Calculated properties

| Formula | Space group | System | experiment | Theory | Result |
|---|---|---|---|---|---|
| orthorhombic B3P2As | Cmc21 | - | - | GGA-PBEsol | hole mass (harmonic mean over directions) 0.337 m_e; shear modulus (Hill average) 150.9 GPa; Young's modulus (Hill average) 344.5 GPa; Poisson's ratio (Hill average) 0.141; Vickers hardness (empirical estimate) 22.79 GPa |
| wurtzite AgBr | - | - | AgBr (Fm-3m): band gap = 2.71 eV | GLLB-SC | calculated band gap 2.51 eV |
| rhombohedral GaAlO3 | R3m | -1% biaxial strain in the (0001) plane | - | MACE-MPA-0 (machine-learned potential) | volume 9.8 Å³ per atom |
| tetragonal ordered AlP0.5As0.5 | P-4m2 | - | - | HSE | calculated band gap 2.15 eV |
| tetragonal ordered HfSn0.25Ge0.25Si0.5O4 | P-4m2 | +0.8% uniaxial strain along [001] | - | GGA-PBE | calculated band gap 3.73 eV |
| rhombohedral Bi2Te2Se | R3m | -0.8% uniaxial strain along [1-100] | - | PBE+D3(BJ) | electron effective mass 0.10 electron masses |
| hexagonal ReSTe | P63mc | - | ReSTe (F-43m): volume = 21.11 Å³/atom (296 K, diffraction) | DFT-LDA | volume 19.5 Å³ per atom |
| monoclinic Pd3NiGe2Si2 | Pm | - | - | GGA-PBEsol | lattice constant a 5.553 Å; lattice constant b 3.464 Å; lattice constant c 6.051 Å; density 8.264 g/cm³; mean distance to the nearest neighbour 2.401 Å; β of the conventional cell 90.03 ° |
| In5P4As | I-4 | - | - | GFN1-xTB (tight binding) | shear modulus (Hill average) 23.19 GPa; Young's modulus (Hill average) 62.13 GPa; elastic constant C11 90.36 GPa; elastic constant C12 48.76 GPa; elastic constant C13 54.19 GPa; elastic constant C33 85.75 GPa |
| Fe4Co3Ni | Im-3m | -2% uniaxial strain along [111] | - | MEAM (force field) | volume 11.5 Å³ per atom |
| trigonal ordered ZnS0.5Se0.5 | P3m1 | - | - | MS2 | calculated band gap 1.73 eV |
| hexagonal NbWTe4 | P-6m2 | - | - | r2SCAN+rVV10 | density of states within about 0.2 eV of the Fermi level 0.525 states/eV per atom |
| In2PN | P3m1 | - | - | PET-OMAD-S+D3(BJ) (machine-learned potential) | volume 19.7 Å³ per atom |
| trigonal ordered W0.5Mo0.5S0.5Te1.5 | P3m1 | - | - | rev-vdW-DF2 | lattice constant a 3.441 Å; lattice constant c 13.62 Å; density 8.261 g/cm³; mean distance to the nearest neighbour 2.636 Å; shortest distance from Mo to its first shell of neighbours 2.459 Å; longest distance from Mo to its first shell of neighbours 2.734 Å |
| cubic CsCdCl3 | Pm-3m | +2% biaxial strain in the (001) plane | unstrained CsCdCl3 (Pm-3m): volume = 28.12 Å³/atom (diffraction) | GGA-PBEsol | volume 29.0 Å³ per atom |
| trigonal Zn6S5Se | P3m1 | -3% biaxial strain in the (0001) plane, other dimensions held | - | GGA-PBEsol | hole mass (harmonic mean over directions) 0.401 m_e; energy relative to the unstrained cell 24.14 meV/atom; mean in-plane stress, positive in tension -6.287 GPa |